First-principles data

Within HSEsol, YbNaS2 [R-3m] (lattice parameters set to NaYbSe2 values) (remark: 4f levels left out) is found to have a calculated minimum vertical band gap of 4.090 eV.
ordered CaZr0.5Hf0.5O3 [Fm-3m] was studied in DFT (r2SCAN), where its calculated minimum vertical band gap equals 4.060 eV.
Na2HgO2 [I4/mmm] (+2.4% shear strain between [100] and [001]) was studied in DFT-PBE, where its calculated minimum vertical band gap equals 1.822 eV.
NbYO4 [P-4m2] was studied in HSEsol, where its calculated minimum vertical band gap equals 3.354 eV. Experiment gives NbYO4 (C2/c) an optical gap of 4.4 eV (luminescence excitation spectrum).
tetragonal ZrSrO3 (-3% uniaxial deformation along [110], cell otherwise fixed) was studied in PBE0@PBE, where its calculated minimum vertical band gap equals 6.258 eV.
Hf3ZrSe8 [Amm2] was studied in DFT-PBEsol (remark: doubtful: the gap is so narrow that the bands may be crossed or inverted), where its calculated minimum vertical band gap equals 0.163 eV.
ordered W0.5Mo0.5O3 [P4mm] ((001) in-plane biaxial strain of -1.5%) was studied in HSE06@PBE, where its calculated minimum vertical band gap equals 1.768 eV.
Within GW (G₀W₀@PBE), ordered Na0.5Li0.5Cl0.5Br0.5 [R3m] (-0.75% uniaxial deformation along [0001]) is found to have a calculated minimum vertical band gap of 7.044 eV.
Within LDA+SOC, SrK2H2Br2 [P4/mmm] (P = 4 GPa) is found to have a calculated minimum vertical band gap of 2.390 eV.
LaScO3 [P-3m1] (on the lattice of LaYO3) was studied in hybrid DFT (HSE06), where its calculated minimum vertical band gap equals 4.633 eV. In experiments on unstrained LaScO3 (Pnma), the band gap is 6.0 eV (onset of optical conductivity).
gamma-GaSe [R3m] (-2% biaxial strain in the (0001) plane) was studied in PBE+D3, where its calculated minimum vertical band gap equals 1.209 eV. As measured, unstrained GaSe (R3m) has a band gap of 2.1 eV (Photoluminescence).
Within GW (G₀W₀@PBE), ordered Sn0.5Si0.5C [I-42d] is found to have a calculated minimum vertical band gap of 1.886 eV.